1. CuPt [Pm-3m]: PBEsol cell volume per atom 13.2 Å³ per atom
2. GaScY2N4 [C2/m]: MACE-MPA-0+D3(BJ) (machine-learned potential) cell volume per atom 12.4 Å³ per atom
3. BaSi2 [C2/m]: r²SCAN cell volume per atom 26.0 Å³ per atom [measured: BaSi2 (P-3m1): volume = 25.20 Å³/atom (diffraction)]
4. Nb3N [Pnma]: PET-OMat-S (machine-learned potential) cell volume per atom 15.4 Å³ per atom
5. Cd4OSe3 [Pmn21]: r²SCAN cell volume per atom 25.2 Å³ per atom
6. ZrScPSe [R3m]: PET-OMat-S (machine-learned potential) cell volume per atom 19.8 Å³ per atom
7. GaAlPdLaGe [C2]: SevenNet-0 (machine-learned potential) cell volume per atom 20.1 Å³ per atom
8. Sn3CuAu2 [P6_322]: r2SCAN+D3(BJ) cell volume per atom 21.2 Å³ per atom